Calculated properties

| crystal | observed | theory | theoretical E_gap [eV] |
|---|---|---|---|
| tetragonal germanium oxide | band gap 4.68 eV (rutile, 10 K, optical absorption) | GW (G0W0 from PBE) | 3.63 |